LDA gives In₄As₃P (space group P-43m) (remark: doubtful; without LO-TO splitting) a highest Γ-point phonon frequency of 302 cm-1. Experimentally, BaPbO3 (Imma) has a volume of 15.44 Å³/atom (diffraction). SevenNet-l3i5 (machine-learned potential) gives orthorhombic BaPbO₃ an average volume per atom of 16.5 Å³ per atom. PET-OMat-S (machine-learned potential) predicts that CsV₂P₂ (space group I4/mmm) has a minimum optical phonon frequency ω_min at the Γ point (imaginary modes negative) of 60.38 cm-1. MACE-MPA-0 (machine-learned potential) predicts that ZnCdGa₄O₈ (space group F-43m) has a minimum optical phonon frequency ω_min at the Γ point (imaginary modes negative) of 119.6 cm-1.